{"formula": "IrRhAl", "sg": "Pmmm", "xc": "DFT (r2SCAN)", "Fermi velocity averaged over the Fermi surface [10⁵ m/s]": 4.199}
{"formula": "As", "sg": "Pm-3m", "xc": "optB88-vdW", "Fermi velocity averaged over the Fermi surface [10⁵ m/s]": 15.89}
{"formula": "MnCoAlSi", "sg": "F-43m", "case": "-0.75% uniaxial strain along [111]", "xc": "DFT (r2SCAN)", "Fermi velocity averaged over the Fermi surface [10⁵ m/s]": 3.505}
{"formula": "alpha-titanium", "sg": "P6₃/mmc, No. 194", "case": "+1.5% strain applied along the [11̄00] axis", "xc": "DFT (PBE)", "remark": "doubtful", "Fermi velocity averaged over the Fermi surface [10⁵ m/s]": 2.521}
{"formula": "1T-GeSe2", "sg": "P-3m1", "case": "on the lattice of SnSe2", "xc": "DFT (LDA)", "Fermi velocity averaged over the Fermi surface [10⁵ m/s]": 3.199}
{"formula": "MnTe", "sg": "P63/mmc", "case": "+1% biaxial strain in the (0001) plane", "expt.": "MnTe (P63/mmc): ordered moment = 4.62 μB (for Mn, at 2 K, by neutron diffraction, on a single crystal)", "xc": "AM05", "Fermi velocity averaged over the Fermi surface [10⁵ m/s]": 3.239, "maximum spin magnetic moment on a single atom [μB]": 3.747, "E(ε) − E(0) [meV per atom]": 0.781, "avg. in-plane stress (+ = tension) [GPa]": 0.688}
{"formula": "ZrN", "sg": "P63/mmc", "case": "+0.5% uniaxial strain along [0001]", "xc": "rev-vdW-DF2", "remark": "doubtful", "Fermi velocity averaged over the Fermi surface [10⁵ m/s]": 4.666}
{"formula": "BVCSi", "sg": "R3m, No. 160", "case": "constrained to the BVCGe lattice", "xc": "DFT (LDA)", "Fermi velocity averaged over the Fermi surface [10⁵ m/s]": 1.977}
{"formula": "CeN", "sg": "Fm-3m", "xc": "DFT (r2SCAN)", "Fermi velocity averaged over the Fermi surface [10⁵ m/s]": 2.304}
{"formula": "TaTiIr2", "sg": "P4/mmm", "xc": "DFT (PBE)", "remark": "doubtful", "Fermi velocity averaged over the Fermi surface [10⁵ m/s]": 4.056}
{"formula": "B1 cadmium(II) selenide", "xc": "WC", "Fermi velocity averaged over the Fermi surface [10⁵ m/s]": 4.399}
{"formula": "Ti2PtCo", "sg": "P4/mmm", "xc": "SCAN", "remark": "doubtful", "Fermi velocity averaged over the Fermi surface [10⁵ m/s]": 3.199}
{"formula": "In", "sg": "Fm-3m", "xc": "DFT (r2SCAN)", "remark": "doubtful", "Fermi velocity averaged over the Fermi surface [10⁵ m/s]": 14.99}
{"formula": "LiAg2Tl", "sg": "I4/mmm", "xc": "DFT (r2SCAN)", "remark": "doubtful", "Fermi velocity averaged over the Fermi surface [10⁵ m/s]": 11.24}
{"formula": "TiCu₂Co", "sg": "P4mm, No. 99", "xc": "WC", "Fermi velocity averaged over the Fermi surface [10⁵ m/s]": 2.654}
{"formula": "quicksilver", "sg": "P6/mmm, No. 191", "case": "-0.8% strain applied along the [0001] axis", "xc": "PBE+D3", "Fermi velocity averaged over the Fermi surface [10⁵ m/s]": 10.46}